formula, space group, system, theory, remark, result, expt.
Pa2PbC, P63/mmc, -, DFT (r2SCAN), -, calculated band gap 0.00 eV, -
NaVWO₆, R3, no spin, DFT (r2SCAN), -, enthalpy of formation -2.36 eV per atom, -
K₂O, Pnma, -, DFT (r2SCAN), -, calculated Kane energy parameter of the lowest vertical band-to-band transition 0.00 eV, -
arcanite (K₂SO₄), -, -, DFT (r2SCAN), -, atomic volume 15.3 A^3/atom, "volume 15.52 Å³/atom (296 K, diffraction)"
Na₂Ca₃AgAs₃, Amm2, -, hybrid DFT (HSE06), -, net magnetization 0.00 μB/atom, -
YZnGa, P63mc, -, DFT (r2SCAN), -, "r2SCAN electron-phonon resistivity at 300 K in the lowest-resistivity direction 14.68 μΩ·cm; ratio of the largest to the smallest principal resistivity calculated with r2SCAN 3.88; electrical resistivity due to phonon scattering at 77 K, calculated with Ziman's formula and the r2SCAN functional 3.08 μΩ·cm; phonon-limited temperature coefficient of resistivity α (300 K) 0.36 % per K; Drude mean free time of electrons at 300 K from the r2SCAN functional 41.2 fs; plasma energy ħω_p (r2SCAN) 2.47 eV", -
Heusler LiPd₂Si, -, -, isotropic Eliashberg theory in PBEsol, -, superconducting Tc within the isotropic approximation to Eliashberg theory 0.8 K, -
Zr₆N, P3̄1m, -, anisotropic Eliashberg theory in PBEsol, -, superconducting critical temperature Tc (anisotropic Migdal–Eliashberg) 7.7 K, -
CaPdIn₂, Cmcm, -, DFT (r2SCAN), -, α_sol (flat surface) 39 %; plasmonic quality factor −ε1/ε2 at 633 nm 0.23; R(633 nm) 54 %; light transmittance τv of a layer of thickness 10 nm under daylight illumination 28 %; variation of reflectance R with polarisation at 633 nm 10 points, -
LiPtAl2, Fm-3m, compare: mixture, RPBE, -, GGA-RPBE atomic volume 14.40 A^3/atom; ΔEf (RPBE) -0.802 eV per atom, volume 13.44 Å³/atom (diffraction)
TlMoO₂F₃, P2₁, -, hybrid DFT (HSE06), -, calculated Eg (direct) 3.92 eV; calculated SOC-corrected band gap 3.91 eV, -
BaHfN₂, P4/nmm, -, r2SCAN+rVV10, or more, maximum directional electron effective mass 50 m_e, -
GaTeI, Pnnm, -, HSE06+D3, -, calculated Eg (direct) 2.43 eV; crystallographic density Dx 5.48 g/cm3; energy above the lowest-energy combination of other phases -30 meV/atom, GaTeI (phase not stated): density 4.75 g/cm³
LuScS₂, P3̄m1, -, DFT (r2SCAN), -, crystallographic density Dx 6.23 g/cm3; energy above the lowest-energy combination of other phases 79 meV/atom; cohesion energy 5.58 eV per atom; electronic density of states at the Fermi level N(EF) 0.52 per eV per atom, -
AgTe₂, C2, -, DFT (r2SCAN), -, atomic volume 34.5 A^3/atom, -
MgPtGe, Pnma, -, DFT (PBEsol), -, calculated band gap 0.00 eV, -
SrPbF6, R-3, -, DFT (r2SCAN), -, calculated band gap 3.74 eV, -
AlNb₂O₂(PO₄)₃, P1, -, DFT (r2SCAN), without LO-TO splitting, ω_max(Γ) 1234 1/cm, -
K₅Ti₃O₆F₅, P2₁, -, hybrid DFT (HSE06), -, calculated Eg (direct) 2.81 eV, -
Zr₃Mo₃GeP₂, P6̄2m, -, DFT (r2SCAN), -, majority-minus-minority spin polarisation of the current 0.0 %; lowest plasma frequency ωp along any direction 1.88 eV; highest Drude plasma frequency along any direction 3.12 eV; resistivity scaling figure of merit ρ0 × λ 22.4 10⁻¹⁶ Ω m²; ρλ figure of merit along the optimum axis 12.9 10⁻¹⁶ Ω m²; worst-axis ρλ product 35.6 10⁻¹⁶ Ω m², -
Sn2SiSF6, P1, -, r2SCAN+rVV10, -, atomic volume 16.4 A^3/atom, -
CsBeF3, Cmc21, -, hybrid DFT (HSE06), -, calculated band gap 8.91 eV, -
LiScO₂, I4₁/amd, "gap: HSE06, wavelength: 589, thickness: 500", "r2SCAN+rVV10 with independent particles and HSE06's gap, at 589 nm", -, refractive index at 589 nm (for photon energies below the direct gap) 1.94; refractive-index anisotropy Δn at 589 nm (when below the direct energy gap) 0.009, -
PtGeSe, Pca2₁, temperature: 300, Boltzmann equation in PET-MAD (on a structure that the potential relaxed and DFT didn't), -, orientationally averaged κph at T = 300 K from the BTE with MLIP force constants 15.70 W/m·K; maximum directional lattice thermal conductivity κ_lat at T = 300 K (BTE with MLIP force constants) 17.00 W/m·K; smallest principal value of the MLIP-based BTE lattice thermal conductivity tensor at 300 K 13.8 W/m·K; ratio of maximum to minimum directional lattice thermal conductivity at 300 K from the Boltzmann transport equation with a machine learning interatomic potential 1.23; MLIP-BTE average κ_lat at 300 K with no isotope scattering 16.20 W/m·K; mean ratio of phonon linewidth to phonon frequency at 300 K from the Boltzmann equation with MLIP force constants 0.3 %, -